DFT results

LDA run on MnCr3Te4 [P-42m, no. 111] finished: volume per atom = 23.3 A^3/atom
WC run on FePt3Mg2 [P4/mmm, no. 123] finished: net spin moment = 0.61 Bohr magnetons per atom
HSE06 run on KScHfTiO6 [F-43m, no. 216] finished: computed band gap = 2.40 eV
PBEsol run on PdAu3Sn6 [P3m1, no. 156], ε_biax = -2.4% in the (0001) plane finished: E_strained − E_unstrained = 10.57 meV/atom, average in-plane stress (tensile positive) = -2.830 GPa
N12-SX run on In2Ga2SSe3 [Pm], -2.4% biaxial strain in the (001) plane finished: computed band gap = 2.16 eV
r2SCAN run on Zr3TiIn2C2 [P3m1, no. 156] finished: volume per atom = 17.6 A^3/atom
r2SCAN run on VMn3Se6 [R-3, no. 148], (0001) in-plane biaxial strain of +1.6%, no out-of-plane cell relaxation finished: net spin moment = 1.40 Bohr magnetons per atom
HSE12 run on HfZr2Ag [P4/mmm, no. 123], ε_biax = +2% in the (110) plane finished: computed band gap = 0.00 eV
HSE06 run on Pb3SnSe4 [C2/m], at 1 GPa finished: d_max from Pb to its first coordination shell = 3.076 angstrom, relative volume variation = -1.858 %
WC run on MnAu4 [C2/m, no. 12] (remark: not the ground state) finished: density of states within about 0.4 eV of the Fermi energy = 0.374 states/eV per atom, largest local magnetic moment (spin contribution) = 4.011 μ_B [lab value: MnAu4 (I4/m): ordered moment 4.15 μB (for Mn, ordered alloy)]
LDA run on CaRhBr6 [R-3] (remark: doubtful: it includes the strain energy of another functional's geometry) finished: enthalpy of formation = -1.32 eV per atom
HLE17 run on Ge4H6Cl10Si4 [P-1, no. 2] (remark: doubtful) finished: electron band mass = 2.88 mₑ
r2SCAN run on Rb2SiSb2 [Ibam, no. 72], (010) in-plane biaxial strain of +1%, no out-of-plane cell relaxation finished: computed minimum direct band gap = 1.040 eV
HISS run on Fe3Pt4In [Pmmm, no. 47], at the lattice parameters of Fe3Pt4Al finished: density of states within about 0.2 eV of the Fermi energy = 0.267 states/eV per atom, spin polarization ratio near the Fermi energy = -30.85 %, largest local magnetic moment (spin contribution) = 3.435 μ_B
r2SCAN run on tetragonal thallium monoselenide [I4/mcm, no. 140] finished: frequency of the lowest Γ-point optical mode (negative values denote imaginary frequencies) = 11.86 cm-1
MACE-MPA-0 (machine-learned potential) run on CoPt3GeSi3 [Pm, no. 6] finished: enthalpy of formation = -0.60 eV per atom
LDA run on Pb5SnS5Se [Pm, no. 6], +2% axial strain in the [100] direction finished: computed band gap = 0.43 eV
r2SCAN+D3(BJ) run on LiTlO [C2/m, no. 12] finished: enthalpy of formation = -1.27 eV per atom
PET-OMat-S (machine-learned potential) run on Co3GaVSe8 [R3m, no. 160] finished: K0 = 61 GPa
DD-r2SCANH run on CaMg2S3 [C2/m, no. 12] finished: computed band gap = 4.90 eV
WC run on Ba2BiNbO6 [C2/m, no. 12] (remark: doubtful) finished: reciprocal of the direction-averaged inverse hole effective mass = 0.407 mₑ
B1WC run on M-type LuTaO4 [C2/c] finished: computed minimum direct band gap = 5.649 eV
PBEsol run on NbCu2Al [P4/mmm] finished: G_VRH = 62.83 GPa, modulus of elasticity (Hill average) = 166.7 GPa, elastic constant C11 = 199.4 GPa, elastic constant C12 = 146.9 GPa, elastic constant C13 = 138.2 GPa, elastic constant C33 = 194.8 GPa
r2SCAN run on TaMoN [P4/nmm, no. 129], -1% axial strain in the [001] direction finished: volume per atom = 12.3 A^3/atom [lab value: unstrained TaMoN (P4/nmm): volume 12.34 Å³/atom (diffraction)]
PBEsol run on Zr3NbTi2Ge4 [Amm2, no. 38], ε_biax = -0.8% in the (100) plane finished: density of states within about 0.2 eV of the Fermi energy = 0.845 states/eV per atom, E_strained − E_unstrained = 1.835 meV/atom, average in-plane stress (tensile positive) = -2.005 GPa
HSE06 run on CdSn3Se4 [R-3m, no. 166], ordering with R3m symmetry, 12% of pairs unlike (remark: doubtful: it includes the strain energy of another functional's geometry) finished: ΔE vs. R-3m order = -2.106 meV/atom
HSE06+BSE run on bromoform (CHBr3) [P63, no. 173], pressure: 2 GPa finished: binding energy of the lowest zero-momentum exciton = 1.494 eV, first bright exciton energy EX = 3.940 eV, refractive index at λ = 589 nm from the Bethe–Salpeter equation = 2.090
r2SCAN run on KNbO3 (potassium metaniobate) [P4mm, no. 99] finished: volume per atom = 13.0 A^3/atom [lab value: volume 12.98 Å³/atom (diffraction)]
r2SCAN run on Ag5Pd5Sn2 [Pmmm, no. 47], ordering with Pmmm symmetry, 67% of pairs unlike finished: density of states within about 0.4 eV of the Fermi energy = 0.305 states/eV per atom
SG4 run on Sc3C2 [R-3m], at 5 GPa finished: volume per atom = 15.3 A^3/atom
PBEsol run on Sr2PtO4 [Cmmm] finished: mass density = 6.193 g cm⁻³, nearest-neighbor distance averaged over all atoms = 2.187 angstrom, unit cell dimension a = 7.314 angstrom, cell length b = 9.587 angstrom, cell length c = 3.321 angstrom, avg. NN distance at the Sr site (6 neighbors) = 2.483 angstrom
HSE06 run on Zr4PdPtNi2Si4 [Pm, no. 6] finished: mass density = 7.130 g cm⁻³, nearest-neighbor distance averaged over all atoms = 2.525 angstrom, unit cell dimension a = 7.264 angstrom, cell length b = 4.194 angstrom, cell length c = 7.267 angstrom, conventional-cell β = 109.5 °